* N2Te3O (Cc, #9): HSEsol calculated band gap 0.00 eV
* Fe2Pd3Pt2Ni (Amm2), -3% uniaxial strain along [010]: r2SCAN density of states within about 0.2 eV of the Fermi level 0.800 states/eV per atom, spin polarisation near the Fermi level -51.74 %, largest spin moment on one atom 3.220 μB, uniaxial stress, positive in tension -9.053 GPa
* C10H6Tl2F4N4 (C2/m, #12), at 3 GPa: HSE06+D3(BJ) calculated band gap 2.96 eV
* ordered Zr0.5Ti0.5GeO4 (I-4, #82), -1.2% biaxial strain in the (001) plane: rigid-ion Morse (force field) energy relative to the unstrained cell 5.531 meV/atom, mean in-plane stress, positive in tension -6.943 GPa
* AgGaSe2 (P4_2/m, #84): HSE06 volume 34.8 Å³ per atom [observed: AgGaSe2 (I-42d): volume = 24.42 Å³/atom (diffraction)]
* Ti3Ni3GeSi2 (Imm2, #44): SevenNet-0 (machine-learned potential) lowest optical phonon at the zone centre (negative if imaginary) 107.4 cm⁻¹
* Bi2AlS4Cl (C2/m, #12): PBEsol (remark: without LO-TO splitting) highest zone-center phonon frequency 370 cm⁻¹
* Pb2TaO4 (I4/mmm, #139): r2SCAN density 10.27 g/cm³, mean distance to the nearest neighbour 2.142 Å, lattice constant a 3.982 Å, lattice constant c 13.44 Å, mean distance from the Pb site to its 9 nearest neighbours 2.856 Å
* tetragonal Mo5Si3 (I4/mcm), at 6 GPa: vdW-DF2 calculated band gap 0.00 eV [observed: Mo5Si3 (I4/mcm) at ambient pressure: band gap = 0 eV (metallic, no gap)]
* MgAl2P2 (P6_3/mmc, #194), on the lattice of MgIn2P2: PET-OMAD-S (machine-learned potential) elastic constant C44 16.21 GPa, Poisson's ratio (Hill average) 0.227, longitudinal speed of sound in a polycrystal 5.913 km/s, transverse speed of sound in a polycrystal 3.514 km/s, elastic Debye temperature 410.6 K
* La2Lu2SiGeO (I4mm, #107): HISS density of states within about 0.4 eV of the Fermi level 0.580 states/eV per atom
* Mn3Fe4Co (P2/m, #10), at 15 GPa: MEAM (force field) volume 11.0 Å³ per atom